First-principles data

CaF2-type PtGa2 by GGA-PBEsol -> N(E) within ~0.2 eV of EF 0.378 states/eV per atom, Fermi velocity averaged over the Fermi surface 10.62 10⁵ m/s, GH 22.80 GPa, Hill-averaged Young's modulus 64.62 GPa, elastic stiffness c11 150.9 GPa, elastic stiffness c12 119.3 GPa
HfSTe, 2D form, in-plane εxx = εyy = -0.5% by GGA-PBEsol -> mean nearest-neighbour (NN) spacing 2.634 Å, thickness excluding van der Waals radii 3.228 Å, minimum distance from S to its nearest neighbors 2.516 Å, longest center-to-vertex distance in the S coordination polyhedron 2.516 Å
Ba2CaHf3O9 (Amm2) by GGA-PBE (remark: doubtful) -> hole effective mass mh* harmonically averaged over directions 1.333 mₑ
YAlSe3 (Pm-3m), external pressure of 2.5 GPa by GGA-PBEsol -> a-axis lattice constant 4.787 Å, volumetric mass density 5.340 g/cc, mean nearest-neighbour (NN) spacing 2.592 Å, mean distance between the selenium site and the 2 closest atoms 2.394 Å
Li3AuBr4 (I4/mmm), constrained to the Li3AuCl4 lattice by GGA-PBE -> mean nearest-neighbour (NN) spacing 2.590 Å, mean first-shell distance at the Br site 2.645 Å
CoZnO2 (P3m1), (0001) biaxial strain, ε = +1.5% by GGA-PBE (remark: not the ground state) -> lattice strain Δd/d0 of the (0001) planes -1.347 %
WV3O8 (Cmmm) by optB88-vdW+U -> max. atomic spin moment ms 1.747 μ_B
Mg3SSe2 (P-6m2) by PET-OMat-S+D3(BJ) (machine-learned potential) -> heat of formation -1.31 eV atom⁻¹
ordered Hf0.25Zr0.75N (C2/m), uniaxial strain ∥ [100]: -2.4% by vdW-DF-cx -> theoretical VBM–CBM gap 0.00 eV
Ti6BSi2 (P-62m) by GGA-PBE -> atomic volume 14.7 Å³ per atom [expt.: volume = 14.86 Å³/atom (diffraction)]
TiSi2-type RuAl2 by MACE-MPA-0 (machine-learned potential) -> heat of formation -0.67 eV atom⁻¹
Mo3S4Te2, 2D form, uniaxially strained by -0.8% along a shortest lattice vector by GGA-PBEsol -> E(ε) − E(0) 0.833 meV atom⁻¹, σ2D (uniaxial, tensile positive) -0.973 N/m
Fe7Co (Im-3m) by DFT-LDA -> spin polarization near EF 20.52 %, max. atomic spin moment ms 2.144 μ_B
LiF2H (R-3m) by GGA-PBE -> heat of formation -2.33 eV atom⁻¹ [expt.: formation enthalpy = -942.5 kJ/mol (298.15 K, National Bureau of Standards evaluation of thermochemical data)]
Bi3GaSe3Te3, sheet, on the lattice of Bi3SbSe3Te3 by HSE06 hybrid DFT -> theoretical direct band gap 1.399 eV
simple cubic Si, external pressure of 5 GPa by PW91 -> N(E) within ~0.2 eV of EF 0.416 states/eV per atom, Fermi velocity averaged over the Fermi surface 13.16 10⁵ m/s